crystal; space group; case; measured; theory; remark; result
In2Al3N5; I-4m2; on the lattice of In2Ga3N5; -; PBEsol; -; calculated minimum direct band gap 0.918 eV
tetragonal KLi2S4Sb; I-42m, tetragonal; -; -; r2SCAN+D4; -; calculated minimum direct band gap 2.572 eV
MgV2O6; C2/m; at 8 GPa; -; HSE06; -; calculated minimum direct band gap 3.936 eV
rhombohedral Cl2IK; R-3m, rhombohedral; in the RbICl2 lattice; -; HSE06; -; calculated minimum direct band gap 3.660 eV
trigonal Al2InN3; P-3m1, trigonal; ε_[1-100] = +3%, uniaxial; -; B3LYP; -; calculated minimum direct band gap 4.333 eV
orthorhombic BaO6Ta2; Pbam, orthorhombic; -; BaO6Ta2 (tetragonal, P4/mbm): band gap = 3.8 eV; r2SCAN; -; calculated minimum direct band gap 4.082 eV
tetragonal GaIn2P3; I-4m2, tetragonal; -2.25% (001) biaxial strain, out-of-plane dimension fixed; -; DD-r2SCANH; -; calculated minimum direct band gap 1.910 eV
tetragonal ordered MgS0.2Se0.8; I4/mmm, tetragonal; (001) biaxial strain, ε = +1.5%; -; CAM-B3LYP; doubtful: the k-mesh, or the interpolation on it, may be too coarse; calculated minimum direct band gap 6.165 eV
monoclinic KLa2NbO6; C2/m, monoclinic; (001) biaxial strain, ε = +1%; -; rev-vdW-DF2; -; calculated minimum direct band gap 3.781 eV
hexagonal La2RbSe4Tl; P-6m2, hexagonal; in the RbY2TlSe4 lattice; -; revPBE0; -; calculated minimum direct band gap 3.497 eV
tetragonal Al4As2NP; P-4m2, tetragonal; in the Ga4NPAs2 lattice; -; HSE06; -; calculated minimum direct band gap 1.374 eV
orthorhombic AlAs2Ga3P2; Fmm2, orthorhombic; -; -; DD-RSH-CAM; -; calculated minimum direct band gap 2.095 eV
SiO2; I4/m; -; SiO2 (P42/mnm): optical gap = 8.75 eV (single crystal, 290 K, optical absorption threshold); evGW0@PBEsol; -; calculated minimum direct band gap 9.633 eV
Pb5CdSe6; C2/m; -; -; PBEsol; -; calculated minimum direct band gap 0.618 eV
trigonal ordered Ga0.25Al0.75P; P3m1, trigonal; -; -; DD-PBE0; -; calculated minimum direct band gap 2.687 eV
rhombohedral AlTe; R3m, rhombohedral; -; -; rev-vdW-DF2; -; calculated minimum direct band gap 1.562 eV
triclinic Al4BrClI2Se4; P1, triclinic; in the Al4Te4BrClI2 lattice; -; HSE06+D3(BJ); -; calculated minimum direct band gap 2.797 eV
triclinic HfO6Pb2Zr; P1, triclinic; -; -; HSE06; -; calculated minimum direct band gap 3.937 eV
rhombohedral Cl6Ge2RbTl; R3, rhombohedral; -; -; DD-RSH-CAM+SOC; -; calculated minimum direct band gap 3.462 eV
orthorhombic O4Sn3Zn; Amm2, orthorhombic; -; -; rVV10; -; calculated minimum direct band gap 1.923 eV
RbMg4PAs2; P4/mmm; -; -; mBJ; -; calculated minimum direct band gap 2.087 eV
MgCd2Se3; P3m1; -; -; revM11; -; calculated minimum direct band gap 6.254 eV
rhombohedral CdPb3STe3; R3m, rhombohedral; -; -; MS2; -; calculated minimum direct band gap 0.790 eV
triclinic BrCl5K3Lu; P1, triclinic; -; -; HISS; -; "calculated minimum direct band gap 6.772 eV; Hill-averaged shear modulus G_H 6.75 GPa; VRH Young's modulus 17.65 GPa; Voigt-Reuss-Hill Poisson ratio ν_VRH 0.306; polycrystalline longitudinal sound velocity 2.961 km/s; v_t (polycrystal) 1.564 km/s"
tetragonal InNaTe2; I-42d, tetragonal; -; -; HSE06; -; "calculated minimum direct band gap 2.127 eV; reciprocal of the direction-averaged inverse hole effective mass 0.463 mₑ"
chalcopyrite P2SiZn; -; [110] axis strained by -3%, remaining dimensions unchanged; unstrained P2SiZn (chalcopyrite, I-42d): smallest direct gap = 2.98 eV (A transition, pseudodirect material); HSE06; -; "calculated minimum direct band gap 1.924 eV; strain energy 10.22 meV atom⁻¹; uniaxial stress σ (positive in tension) -5.712 GPa"
InGaAl4As6; P3m1; -; -; GW (G0W0@r2SCAN); -; calculated minimum direct band gap 1.562 eV
tetragonal As5Ga6P; P-4m2, tetragonal; -; -; HSE06; -; calculated minimum direct band gap 1.597 eV
AgLiCdO2; C2/m; on the lattice of NaLiCdO2; -; HISS; -; calculated minimum direct band gap 1.999 eV
tetragonal CsH2K4RbTe2; I4/mmm, tetragonal; -; -; M08-SO; -; calculated minimum direct band gap 4.733 eV
rhombohedral CaO6Sb2Sn; R3, rhombohedral; -; -; r2SCAN0+SOC; -; calculated minimum direct band gap 5.334 eV
Al3GaSb2Bi2; Fmm2; -3% uniaxial strain along [010], other dimensions held; -; CAM-B3LYP+SOC; -; "calculated minimum direct band gap 2.549 eV; strain energy 9.257 meV atom⁻¹; uniaxial stress σ (positive in tension) -3.332 GPa"